Simulation summary

MgCu2SiSSe3 (space group Cm) by DFT (PBEsol) => conduction-band effective mass 0.14 mₑ
In3AlP3Sb (space group Cm) by DFT (PBEsol) => atomic volume 26.0 Å³ per atom
CaZn3Se3Te (space group R3m) by AM05 => computed E_gap 0.69 eV
ordered Hf0.5Ti0.5Fe5 (space group C2/m) by r2SCAN meta-GGA (remark: doubtful) => mean bond length at the Ti site for 8-fold coordination 2.551 angstrom, mean bond length at the Hf site for 8-fold coordination 2.611 angstrom
ordered HgSe0.5Te0.5 (space group R3m), (11-20)-plane biaxial strain: +4.5% by HISS => computed E_gap 0.00 eV
barium fluorogermanate (space group R-3) by HSEsol+SOC => lowest zone-center optical phonon frequency (negative if imaginary) 86.31 1/cm
BaCaPCl (space group R3m) by GLLB-SC => directional harmonic mean hole mass ⟨1/mh*⟩⁻¹ 1.146 mₑ
titanite-type CaGe2O5 (space group C2/c), ε_[010] = -2%, uniaxial by r2SCAN meta-GGA => unit cell dimension a 6.601 angstrom, b lattice parameter 8.611 angstrom, c-axis length 6.929 angstrom, crystal density 4.872 g/cm^3, ⟨dNN⟩ 1.831 angstrom, shortest Ge–neighbor distance in the first coordination shell 1.747 angstrom; vs experiment: unstrained CaGe2O5 (phase not stated): density 4.86 g/cm³
CsRb2InBr3Cl (space group Pm), (001)-plane biaxial strain: +0.8% by DFT-LDA => computed smallest valence-to-conduction band gap at the same k-point 3.163 eV
TaNbPt2S6Se2 (space group Cm) by DFT-LDA => density of states N(E) averaged over approximately EF ± 0.4 eV 0.428 states/eV per atom
LaAuAsH (space group P3m1) by HSE06 hybrid DFT => atomic volume 18.7 Å³ per atom
quartz (silicon dioxide) (space group P3_221), at a pressure of 4.5 GPa by vdW-DF2 => atomic volume 12.0 Å³ per atom; vs experiment: SiO2 (P3221) at ambient pressure: volume 12.55 Å³/atom (diffraction)
Cd3Zn2STe4 (space group Cm) by vdW-DF3-opt1 (remark: doubtful: it includes the strain energy of another functional's geometry) => ΔEf -0.43 eV per atom
LaPd4Zn (space group Cmmm), -1.5% biaxial strain in the (100) plane by DFT (PBEsol) => lowest zone-center optical phonon frequency (negative if imaginary) 58.45 1/cm
Mn4C5 (space group I4/m) by DFT (PBEsol) => ΔEf 0.54 eV per atom
Rb2Sb2STe3 (space group P1) by r2SCAN meta-GGA => conduction-band effective mass 0.71 mₑ
Ba2CdF6 (space group Immm) by DFT (PBEsol) (remark: without LO-TO splitting) => highest phonon wavenumber at q = 0 (without LO–TO splitting) 343 1/cm
Li2AgBiCl6 (space group R3) by DFT (PBEsol) => static dielectric constant 13.0
SnGeSTe (space group R3m) by DFT (PBEsol) => Hill-averaged shear modulus GH 29.19 GPa, polycrystalline Young's modulus (Hill) 72.11 GPa, C11 97.96 GPa, C12 26.18 GPa, C13 30.09 GPa
SrTiPd2Al (space group I-4m2) by MS1 => density of states N(E) averaged over approximately EF ± 0.2 eV 1.109 states/eV per atom
NiCu2 (space group I4/mmm), ε_[110] = -1.6%, uniaxial by r2SCAN meta-GGA => lowest zone-center optical phonon frequency (negative if imaginary) 155.3 1/cm
La2Ni8PtSi (space group Immm) by MS1 => density of states N(E) averaged over approximately EF ± 0.4 eV 0.786 states/eV per atom
strontium nitride fluoride (space group R-3m) by DD-r²SCANH => computed smallest valence-to-conduction band gap at the same k-point 3.315 eV
MnCoNiTl (space group F-43m), at the lattice parameters of MnCoNiSn by r2SCAN meta-GGA => density of states N(E) averaged over approximately EF ± 0.2 eV 0.351 states/eV per atom, mean carrier speed at the Fermi energy 6.520 10⁵ m/s, spin polarization ratio near the Fermi energy 7.75 %, largest single-site spin moment (m_max) 3.758 Bohr magnetons
tin(IV) sulfide (space group Pbcn) by r2SCAN meta-GGA (remark: without LO-TO splitting) => highest phonon wavenumber at q = 0 (without LO–TO splitting) 348 1/cm; vs experiment: SnS2 (P-3m1): highest zone-centre phonon 339 cm⁻¹ (single crystal, room-temperature far-infrared reflectivity)
Sn5S2SeTe2 (space group C2/m) by MACE-MPA-0 (machine-learned potential) (remark: without LO-TO splitting) => highest phonon wavenumber at q = 0 (without LO–TO splitting) 162 1/cm
Ta2AlC MAX phase (space group P6_3/mmc), (11-20)-plane biaxial strain: -3% by HSE06 hybrid DFT (remark: without LO-TO splitting) => highest phonon wavenumber at q = 0 (without LO–TO splitting) 750 1/cm
Al2Ga2P2NSb (space group Pmm2) by r2SCAN meta-GGA => ΔEf -0.42 eV per atom
Ni2AuSn2 (space group P3m1) by r2SCAN meta-GGA => ΔEf -0.16 eV per atom
CrMn2Ga (space group Fm-3m), (001)-plane biaxial strain: +1.2% by DFT (PBEsol) (remark: doubtful) => density of states N(E) averaged over approximately EF ± 0.2 eV 0.813 states/eV per atom, mean carrier speed at the Fermi energy 2.106 10⁵ m/s, spin polarization ratio near the Fermi energy -77.81 %, largest single-site spin moment (m_max) 0.970 Bohr magnetons, strain-induced change in total energy 2.965 meV per atom, avg. in-plane stress (+ = tension) 3.354 GPa
PtMnS4 (space group P2/m) by DFT (PBEsol) (remark: not the ground state) => largest single-site spin moment (m_max) 2.877 Bohr magnetons
HgCdC4N4S4 (space group I-4), ε_[100] = -1.5%, uniaxial by r2SCAN meta-GGA (remark: without LO-TO splitting) => highest phonon wavenumber at q = 0 (without LO–TO splitting) 2203 1/cm; vs experiment: unstrained HgCdC4N4S4 (I-4): highest zone-centre phonon 2120 cm⁻¹ (FTIR absorption)